Compound, Space group, System, Theory, Result, experiment
HgZn4S3Se2, "Cm, monoclinic", "neutral point defect Hg_Zn (site 4 of 4), 30-atom simulation cell, with respect to the elemental phases", PET-OMat-S+D3(BJ) (machine-learned potential), defect formation energy 1.37 eV, -
Al6TeS2Se3, -, 2D sheet, DFT (PBEsol), mean nearest-neighbor separation 2.412 Å; thickness d from the bottommost to the topmost atom 5.138 Å; lattice parameter a 6.427 Å; average nearest-neighbor distance around Te (CN = 3) 2.658 Å; average nearest-neighbor distance around S (CN = 3) 2.322 Å, -
Pb2STe, "R-3m, rhombohedral", "(11-20) surface, t_film = 6.7 Å", DFT (r2SCAN), E_vac − E_VBM 4.46 eV, -
Sr2PtAgAs2, P-6m2, "neutral Ag-on-As antisite (next to 3 Ag), 24-atom cell, from the pure elements", DFT (PBEsol), defect formation energy 1.91 eV, -
HfN, "P63/mmc, hexagonal", "(10-10) surface, t_film = 5.5 Å", DFT (PBE), surface energy per unit area 1.93 J/m^2, -
NaSnP, "P63mc, hexagonal", "(11-20) surface, t_film = 3.8 Å", HSE06@PBE, EA 2.90 eV, -
Na3As-type Na3Sb, -, "(0001) surface, t_film = 14.3 Å", DFT (r2SCAN), surface energy per unit area 0.30 J/m^2, -
Co, "Fm-3m, cubic", -, DFT (PBEsol), atomic volume 10.4 Å^3/atom, volume 11.13 Å³/atom (diffraction)
zincblende SnC, -, "(110) surface, H-capped slab of thickness 5.3 Å", DFT-LDA, E_vac − E_VBM 4.80 eV, -
YAlIn2, "P4/mmm, tetragonal", -, DFT (PBE), aggregate shear-wave velocity VS 2.257 km s⁻¹; elastic Debye temperature θD 262.1 K, -
WSi2, -, "(110)-oriented film, ≈9 Å thick, W → Ta substitution at the outermost W sites", DFT (PBEsol), E_vac − EF 3.94 eV, -
BiSb7Te12, R3m, "sheet, 1 layer", PBE+D3(BJ), E_vac − E_VBM 4.94 eV, -
NaLiTa2O6, R3, -, PBE0, computed Eg 5.84 eV, -
FeCo2Pd, "P4mm, tetragonal", -, PET-OMat-S (machine-learned potential), formation energy 0.01 eV/atom, -
GaAlSb2, "P-4m2, tetragonal", -, PET-MAD-S 1.6 (machine-learned potential), atomic volume 29.2 Å^3/atom, -
Ga3Al3AsP2Sb3, "P31m, trigonal", -, DFT (PBE), atomic volume 25.6 Å^3/atom, -